Calculated properties

PtCo₅Rh₂Ru₂ [C2/m] | r²SCAN (remark: doubtful: it includes the strain energy of another functional's geometry) | energy of formation: 0.11 eV/atom
Zn₇Ru₉Sb₈ [Fm3̄m] | PET-OMat-S (machine-learned potential) | energy of formation: -0.14 eV/atom
δ-AlLiO₂ | HSE | energy of formation: -2.84 eV/atom; vs measured: AlLiO2 (P41212): formation enthalpy = -1190 kJ/mol (298 K, Kubaschewski's thermochemical tables)
Mo₂V₃ZrGe₄ [Amm2] | r²SCAN | energy of formation: -0.27 eV/atom
PbSn₃MgSe₅ [Cm] | HSE | energy of formation: -0.61 eV/atom
Au₃SrBa [Amm2] | PET-OMAD-S (machine-learned potential) | energy of formation: -0.65 eV/atom
InPt₈ [I4/mmm] | PET-MAD-S 1.6 (machine-learned potential) | energy of formation: -0.18 eV/atom
V4SbSe8 [F-43m] | GGA-PBEsol | energy of formation: -0.61 eV/atom
Al₂In₈AsPSb₈ [C222] | HSE | energy of formation: -0.24 eV/atom
In4GaAs2Sb3 [Imm2] | r²SCAN | energy of formation: -0.26 eV/atom
ScTe4 [P4/mcc] | r²SCAN+SOC (remark: doubtful: it includes the strain energy of another functional's geometry) | energy of formation: -0.65 eV/atom
Mo₃S₂Se₃Te [Cm] | r²SCAN+D3(BJ)-ATM+SOC | energy of formation: -0.76 eV/atom